With HSE06, we obtain for zinc-blende AlAs (space group F-43m) (temperature: 300) a lattice thermal conductivity along the most conductive direction at 300 K from the Boltzmann transport equation with HSE06 of 97.84 W/(m K), an isotopically pure mean κ$_L$ at 300 K (HSE06, BTE) of 97.84 W/(m K), a HSE06-BTE ratio of four-phonon to total scattering for heat-conducting modes at T = 300 K of 17.2 %, a Λ$_{50}$ at 300 K (phonon BTE, HSE06) of 376.8 nm, a κ$_{ph}$(300 K) along a from HSE06 Boltzmann transport calculations of 97.84 W/(m K) and a bb component of the lattice thermal conductivity tensor at 300 K (BTE with HSE06 force constants) of 97.84 W/(m K). Experiment gives it a thermal conductivity of 91 W/(m K) (300 K, handbook value).

Calculations on α-CdP$_2$ with HSE06 yield a lattice thermal conductivity along the most conductive direction at 300 K from the Boltzmann transport equation with HSE06 of 11.11 W/(m K).

With HSE06, we obtain for BaGa2SiS6 (space group P1) a lattice thermal conductivity along the most conductive direction at 300 K from the Boltzmann transport equation with HSE06 of 0.90 W/(m K) and a HSE06 isotope effect P = κ$_{pure}$/κ$_{nat}$ − 1 on the lattice thermal conductivity at 300 K of 2.33 %.

With HSE06, we obtain for CdMg$_4$S$_5$ (space group R3m, no. 160) a lattice thermal conductivity along the most conductive direction at 300 K from the Boltzmann transport equation with HSE06 of 19.30 W/(m K) and a HSE06 isotope effect P = κ$_{pure}$/κ$_{nat}$ − 1 on the lattice thermal conductivity at 300 K of 4.8 %.

With HSE06, we obtain for Zn$_2$HgS$_3$ (space group Cc, no. 9) (temperature: 300) a lattice thermal conductivity along the most conductive direction at 300 K from the Boltzmann transport equation with HSE06 of 3.50 W/(m K), an isotopically pure mean κ$_L$ at 300 K (HSE06, BTE) of 3.19 W/(m K), a HSE06-BTE ratio of four-phonon to total scattering for heat-conducting modes at T = 300 K of 21.6 %, a Λ$_{50}$ at 300 K (phonon BTE, HSE06) of 132.5 nm, a κ$_{ph}$(300 K) along a from HSE06 Boltzmann transport calculations of 3.25 W/(m K) and a bb component of the lattice thermal conductivity tensor at 300 K (BTE with HSE06 force constants) of 2.81 W/(m K).

With HSE06, we obtain for HfMgN$_2$ (space group I4$_1$/amd, no. 141) (temperature: 300) a lattice thermal conductivity along the most conductive direction at 300 K from the Boltzmann transport equation with HSE06 of 16.06 W/(m K), an isotopically pure mean κ$_L$ at 300 K (HSE06, BTE) of 15.60 W/(m K), a HSE06-BTE ratio of four-phonon to total scattering for heat-conducting modes at T = 300 K of 10.5 %, a Λ$_{50}$ at 300 K (phonon BTE, HSE06) of 238.1 nm, a κ$_{ph}$(300 K) along a from HSE06 Boltzmann transport calculations of 16.06 W/(m K) and a bb component of the lattice thermal conductivity tensor at 300 K (BTE with HSE06 force constants) of 16.06 W/(m K).

Calculations on Ni$_3$Hf$_3$Sb$_4$ (space group I-43d, no. 220) with HSE06 yield a lattice thermal conductivity along the most conductive direction at 300 K from the Boltzmann transport equation with HSE06 of 3.13 W/(m K).

Calculations on KNbO$_2$(SeO$_4$)·H$_2$O (space group P2$_1$/c, no. 14) (temperature: 300) with HSE06 yield a lattice thermal conductivity along the most conductive direction at 300 K from the Boltzmann transport equation with HSE06 of 1.22 W/(m K), an isotopically pure mean κ$_L$ at 300 K (HSE06, BTE) of 1.12 W/(m K), a HSE06-BTE ratio of four-phonon to total scattering for heat-conducting modes at T = 300 K of 24.0 %, a Λ$_{50}$ at 300 K (phonon BTE, HSE06) of 11.7 nm, a κ$_{ph}$(300 K) along a from HSE06 Boltzmann transport calculations of 1.14 W/(m K) and a bb component of the lattice thermal conductivity tensor at 300 K (BTE with HSE06 force constants) of 1.21 W/(m K).

With HSE06, we obtain for Cu$_2$SrO$_2$ (space group I4$_1$/amd, no. 141) (temperature: 300) a lattice thermal conductivity along the most conductive direction at 300 K from the Boltzmann transport equation with HSE06 of 2.44 W/(m K), an isotopically pure mean κ$_L$ at 300 K (HSE06, BTE) of 2.30 W/(m K), a HSE06-BTE ratio of four-phonon to total scattering for heat-conducting modes at T = 300 K of 20.7 %, a Λ$_{50}$ at 300 K (phonon BTE, HSE06) of 10.1 nm, a κ$_{ph}$(300 K) along a from HSE06 Boltzmann transport calculations of 2.21 W/(m K) and a bb component of the lattice thermal conductivity tensor at 300 K (BTE with HSE06 force constants) of 2.21 W/(m K).

Calculations on Hg2BeTe3 (space group Cmc21) (temperature: 300) with HSE06 yield a lattice thermal conductivity along the most conductive direction at 300 K from the Boltzmann transport equation with HSE06 of 1.44 W/(m K), an isotopically pure mean κ$_L$ at 300 K (HSE06, BTE) of 1.25 W/(m K), a HSE06-BTE ratio of four-phonon to total scattering for heat-conducting modes at T = 300 K of 23.8 %, a Λ$_{50}$ at 300 K (phonon BTE, HSE06) of 113.2 nm, a κ$_{ph}$(300 K) along a from HSE06 Boltzmann transport calculations of 1.12 W/(m K) and a bb component of the lattice thermal conductivity tensor at 300 K (BTE with HSE06 force constants) of 1.20 W/(m K).

With HSE06, we obtain for B2 Hf1 O6 Sr1 (space group R-3, no. 148) a lattice thermal conductivity along the most conductive direction at 300 K from the Boltzmann transport equation with HSE06 of 5.64 W/(m K).

With HSE06, we obtain for ZnTe (space group F-43m) (temperature: 300) a lattice thermal conductivity along the most conductive direction at 300 K from the Boltzmann transport equation with HSE06 of 17.26 W/(m K), an isotopically pure mean κ$_L$ at 300 K (HSE06, BTE) of 17.91 W/(m K), a HSE06-BTE ratio of four-phonon to total scattering for heat-conducting modes at T = 300 K of 19.5 %, a Λ$_{50}$ at 300 K (phonon BTE, HSE06) of 344.8 nm, a κ$_{ph}$(300 K) along a from HSE06 Boltzmann transport calculations of 17.26 W/(m K) and a bb component of the lattice thermal conductivity tensor at 300 K (BTE with HSE06 force constants) of 17.26 W/(m K). In the lab, it shows a thermal conductivity of 0.18 W/(cm K) (cubic, 300 K).

Calculations on Ca$_5$Sb$_2$Te$_2$ (space group C2/m, no. 12) (temperature: 300) with HSE06 yield a lattice thermal conductivity along the most conductive direction at 300 K from the Boltzmann transport equation with HSE06 of 3.19 W/(m K), an isotopically pure mean κ$_L$ at 300 K (HSE06, BTE) of 2.44 W/(m K), a HSE06-BTE ratio of four-phonon to total scattering for heat-conducting modes at T = 300 K of 11.7 %, a Λ$_{50}$ at 300 K (phonon BTE, HSE06) of 25.0 nm, a κ$_{ph}$(300 K) along a from HSE06 Boltzmann transport calculations of 2.49 W/(m K) and a bb component of the lattice thermal conductivity tensor at 300 K (BTE with HSE06 force constants) of 3.19 W/(m K).

Calculations on ThSrBa$_2$Te$_7$ (space group Imm2, no. 44) (temperature: 300) with HSE06 yield a lattice thermal conductivity along the most conductive direction at 300 K from the Boltzmann transport equation with HSE06 of 0.53 W/(m K), an isotopically pure mean κ$_L$ at 300 K (HSE06, BTE) of 0.46 W/(m K), a HSE06-BTE ratio of four-phonon to total scattering for heat-conducting modes at T = 300 K of 19.3 %, a Λ$_{50}$ at 300 K (phonon BTE, HSE06) of 7.6 nm, a κ$_{ph}$(300 K) along a from HSE06 Boltzmann transport calculations of 0.53 W/(m K) and a bb component of the lattice thermal conductivity tensor at 300 K (BTE with HSE06 force constants) of 0.40 W/(m K).

Calculations on chalcopyrite SnMgAs$_2$ with HSE06 yield a lattice thermal conductivity along the most conductive direction at 300 K from the Boltzmann transport equation with HSE06 of 14.53 W/(m K).

Calculations on In$_2$CuAsTe$_2$ (space group I-4m2, no. 119) with HSE06 yield a lattice thermal conductivity along the most conductive direction at 300 K from the Boltzmann transport equation with HSE06 of 9.10 W/(m K).

With HSE06, we obtain for Sc2TiO5 (space group Cmcm) a lattice thermal conductivity along the most conductive direction at 300 K from the Boltzmann transport equation with HSE06 of 9.43 W/(m K).

Calculations on VB$_2$O$_4$ (space group C2/c, no. 15) (temperature: 300) with HSE06 (remark: without scattering by spins) yield a lattice thermal conductivity along the most conductive direction at 300 K from the Boltzmann transport equation with HSE06 of 49.50 W/(m K), an isotopically pure mean κ$_L$ at 300 K (HSE06, BTE) of 41.15 W/(m K), a κ$_{ph}$(300 K) along a from HSE06 Boltzmann transport calculations of 36.48 W/(m K), a bb component of the lattice thermal conductivity tensor at 300 K (BTE with HSE06 force constants) of 38.38 W/(m K) and a HSE06 κ$_{ph}$(300 K) along the crystallographic c axis from the Peierls–Boltzmann equation of 49.40 W/(m K).

With HSE06, we obtain for GaSrP (space group Cmcm, no. 63) (temperature: 300, grain: 20) (remark: without scattering by electrons; metallic, and in good metals electrons carry most of the heat; the lattice part leaves out scattering by electrons, so may be too high) a lattice thermal conductivity along the most conductive direction at 300 K from the Boltzmann transport equation with HSE06 of 6.70 W/(m K), an isotopically pure mean κ$_L$ at 300 K (HSE06, BTE) of 5.88 W/(m K), a κ$_{ph}$(300 K) along a from HSE06 Boltzmann transport calculations of 6.63 W/(m K), a bb component of the lattice thermal conductivity tensor at 300 K (BTE with HSE06 force constants) of 4.21 W/(m K) and a HSE06 κ$_{ph}$(300 K) along the crystallographic c axis from the Peierls–Boltzmann equation of 6.70 W/(m K).

Calculations on BeZn$_4$S$_5$ (space group I-4m2, no. 119) with HSE06 yield a lattice thermal conductivity along the most conductive direction at 300 K from the Boltzmann transport equation with HSE06 of 21.10 W/(m K).

With HSE06, we obtain for TmSc(BO3)2 (space group R-3) (temperature: 300) a lattice thermal conductivity along the most conductive direction at 300 K from the Boltzmann transport equation with HSE06 of 9.67 W/(m K), an isotopically pure mean κ$_L$ at 300 K (HSE06, BTE) of 9.27 W/(m K), a HSE06-BTE ratio of four-phonon to total scattering for heat-conducting modes at T = 300 K of 4.3 %, a Λ$_{50}$ at 300 K (phonon BTE, HSE06) of 62.2 nm, a κ$_{ph}$(300 K) along a from HSE06 Boltzmann transport calculations of 9.67 W/(m K) and a bb component of the lattice thermal conductivity tensor at 300 K (BTE with HSE06 force constants) of 9.67 W/(m K).

Calculations on chalcopyrite CuAlS2 (space group I-42d) with HSE06 yield a lattice thermal conductivity along the most conductive direction at 300 K from the Boltzmann transport equation with HSE06 of 6.12 W/(m K) and a HSE06 isotope effect P = κ$_{pure}$/κ$_{nat}$ − 1 on the lattice thermal conductivity at 300 K of 0.35 %.

Calculations on SrSi2B2O8 (space group Pnma) with HSE06 yield a lattice thermal conductivity along the most conductive direction at 300 K from the Boltzmann transport equation with HSE06 of 6.01 W/(m K).

With HSE06, we obtain for MgGeP2 (space group I-42d) a lattice thermal conductivity along the most conductive direction at 300 K from the Boltzmann transport equation with HSE06 of 26.33 W/(m K).

With HSE06, we obtain for B6As (space group R-3m) a lattice thermal conductivity along the most conductive direction at 300 K from the Boltzmann transport equation with HSE06 of 163.17 W/(m K) and a HSE06 isotope effect P = κ$_{pure}$/κ$_{nat}$ − 1 on the lattice thermal conductivity at 300 K of 8.3 %.

Calculations on Zn$_4$MgTe$_5$ (space group I-4, no. 82) (temperature: 300) with HSE06 yield a lattice thermal conductivity along the most conductive direction at 300 K from the Boltzmann transport equation with HSE06 of 14.08 W/(m K), an isotopically pure mean κ$_L$ at 300 K (HSE06, BTE) of 14.39 W/(m K), a HSE06-BTE ratio of four-phonon to total scattering for heat-conducting modes at T = 300 K of 20.0 %, a Λ$_{50}$ at 300 K (phonon BTE, HSE06) of 534.4 nm, a κ$_{ph}$(300 K) along a from HSE06 Boltzmann transport calculations of 13.97 W/(m K) and a bb component of the lattice thermal conductivity tensor at 300 K (BTE with HSE06 force constants) of 13.97 W/(m K).

Calculations on BaCuPO$_4$F (space group P2$_1$2$_1$2$_1$, no. 19) (temperature: 300) with HSE06 (remark: without scattering by spins) yield a lattice thermal conductivity along the most conductive direction at 300 K from the Boltzmann transport equation with HSE06 of 1.43 W/(m K), an isotopically pure mean κ$_L$ at 300 K (HSE06, BTE) of 1.32 W/(m K), a κ$_{ph}$(300 K) along a from HSE06 Boltzmann transport calculations of 1.11 W/(m K), a bb component of the lattice thermal conductivity tensor at 300 K (BTE with HSE06 force constants) of 1.43 W/(m K) and a HSE06 κ$_{ph}$(300 K) along the crystallographic c axis from the Peierls–Boltzmann equation of 1.40 W/(m K).

Calculations on CuBaSiTe$_3$ (space group Pc, no. 7) with HSE06 yield a lattice thermal conductivity along the most conductive direction at 300 K from the Boltzmann transport equation with HSE06 of 0.31 W/(m K) and a proportion of κ$_{lat}$ remaining with grain-boundary scattering in 50 nm grains at 300 K (HSE06 hybrid functional) of 86.9 %.

With HSE06, we obtain for Mg3WN4 (space group Pmn21) (temperature: 300) a lattice thermal conductivity along the most conductive direction at 300 K from the Boltzmann transport equation with HSE06 of 39.21 W/(m K), an isotopically pure mean κ$_L$ at 300 K (HSE06, BTE) of 36.90 W/(m K), a HSE06-BTE ratio of four-phonon to total scattering for heat-conducting modes at T = 300 K of 2.2 %, a Λ$_{50}$ at 300 K (phonon BTE, HSE06) of 197.8 nm, a κ$_{ph}$(300 K) along a from HSE06 Boltzmann transport calculations of 37.02 W/(m K) and a bb component of the lattice thermal conductivity tensor at 300 K (BTE with HSE06 force constants) of 30.37 W/(m K).

With HSE06, we obtain for Ge1 O12 S3 Zn1 (space group R3c, no. 161) a lattice thermal conductivity along the most conductive direction at 300 K from the Boltzmann transport equation with HSE06 of 1.76 W/(m K).

With HSE06, we obtain for Mg$_4$Sb$_2$O$_9$ (space group P-3c1, no. 165) a lattice thermal conductivity along the most conductive direction at 300 K from the Boltzmann transport equation with HSE06 of 10.31 W/(m K).

Calculations on HfSr$_6$O$_8$ (space group Fm-3m, no. 225) (temperature: 300) with HSE06 yield a lattice thermal conductivity along the most conductive direction at 300 K from the Boltzmann transport equation with HSE06 of 4.51 W/(m K), an isotopically pure mean κ$_L$ at 300 K (HSE06, BTE) of 4.53 W/(m K), a HSE06-BTE ratio of four-phonon to total scattering for heat-conducting modes at T = 300 K of 5.8 %, a Λ$_{50}$ at 300 K (phonon BTE, HSE06) of 35.6 nm, a κ$_{ph}$(300 K) along a from HSE06 Boltzmann transport calculations of 4.51 W/(m K) and a bb component of the lattice thermal conductivity tensor at 300 K (BTE with HSE06 force constants) of 4.51 W/(m K).